Calculated properties

## monoclinic carbon dioxide (CO2) (C2)
HSE06+BSE results
Eb^exc of the direct-exciton ground state: 1.619 eV
first bright exciton energy EX: 8.429 eV
refractive index at 589 nm including excitonic effects: 1.695
measured: CO2 (solid, Pa-3): refractive index 1.41 (at 589 nm)

## monoclinic KRbCs2ClF3 (Pm)
HSE06+BSE results
Eb^exc of the direct-exciton ground state: 1.232 eV
first bright exciton energy EX: 5.355 eV
refractive index at 589 nm including excitonic effects: 1.637

## tetragonal xenon difluoride (XeF2) (I4/mmm), at 2 gigapascals
HSE06+BSE results
Eb^exc of the direct-exciton ground state: 2.724 eV
first bright exciton energy EX: 3.190 eV

## trigonal aluminum tungsten oxide Al2WO6 (P-31m), at 5 gigapascals
HSE06+BSE results
Eb^exc of the direct-exciton ground state: 1.001 eV
first bright exciton energy EX: 3.534 eV
refractive index at 589 nm including excitonic effects: 2.318

## BaTiO3 (Amm2)
HSE06+BSE results
Eb^exc of the direct-exciton ground state: 0.411 eV
first bright exciton energy EX: 3.774 eV
refractive index at 589 nm including excitonic effects: 2.413
measured: refractive index 2.395 (orthorhombic, at 589 nm, least principal value)

## tetragonal SrZrO3 (I4/mcm)
G0W0+BSE results
Eb^exc of the direct-exciton ground state: 0.565 eV
refractive index at 589 nm including excitonic effects: 2.165

## orthorhombic aluminum oxide (Al2O3) (Cmc21), (001) plane strained biaxially by +3%, remaining dimensions unchanged
HSE06+BSE results
Eb^exc of the direct-exciton ground state: 0.918 eV
first bright exciton energy EX: 4.721 eV
refractive index at 589 nm including excitonic effects: 1.652
measured: unstrained Al2O3 (R-3c): exciton binding 0.13 eV (from a model of the critical points, by vacuum ultraviolet spectroscopy); unstrained Al2O3 (phase not stated): refractive index 1.76 (at 760 nm)

## vacancy-ordered double perovskite Cs2TeCl6 (Fm-3m)
HSE06+BSE results
Eb^exc of the direct-exciton ground state: 0.852 eV
first bright exciton energy EX: 2.746 eV
refractive index at 589 nm including excitonic effects: 2.084

## rhombohedral AlLuB2O6 (R-3)
HSE06+BSE results
remark: doubtful
Eb^exc of the direct-exciton ground state: 2.509 eV
first bright exciton energy EX: 5.553 eV
refractive index at 589 nm including excitonic effects: 1.875

## monoclinic hafnium zirconium titanium oxide HfZr2TiO8 (Pm)
G0W0+BSE results
Eb^exc of the direct-exciton ground state: 1.367 eV
first bright exciton energy EX: 4.606 eV
refractive index at 589 nm including excitonic effects: 1.848

## cubic lithium rubidium sulfate (RbLiSO4) (F-43m), keeping the CsLiSO4 lattice
HSE06+BSE results
Eb^exc of the direct-exciton ground state: 1.439 eV
refractive index at 589 nm including excitonic effects: 1.541

## cubic potassium hexafluorotantalate (KTaF6) (Fm-3m)
HSE06+BSE results
Eb^exc of the direct-exciton ground state: 4.842 eV
first bright exciton energy EX: 4.566 eV
refractive index at 589 nm including excitonic effects: 1.398